1. lanthanum magnesium gallium oxide La$_8$MgGa$_7$O$_{24}$ (P$\bar{1}$): DFT (PBEsol) bulk elastic modulus 161 GPa
2. MgNi5As2 (Immm): DFT (PBEsol) bulk elastic modulus 150 GPa
3. indium tungsten molybdenum oxide In$_{17}$WMo$_3$O$_{36}$ (P1): DFT (r2SCAN) bulk elastic modulus 169 GPa
4. IrZn$_3$ intermetallic (Pm$\bar{3}$m): DFT (r2SCAN) bulk elastic modulus 166 GPa
5. WCr2 (I4/mmm): DFT (r2SCAN) bulk elastic modulus 184 GPa
6. YCI (C2/m): r2SCAN+D4 bulk elastic modulus 27 GPa [observed: bulk modulus 37 GPa (layered monoclinic C2/m, 300 K, neutron powder diffraction under pressure)]
7. Ni5GeAs (P4/mmm): DFT (r2SCAN) bulk elastic modulus 192 GPa
8. CsWF7 (Pa-3): DFT (r2SCAN) bulk elastic modulus 16 GPa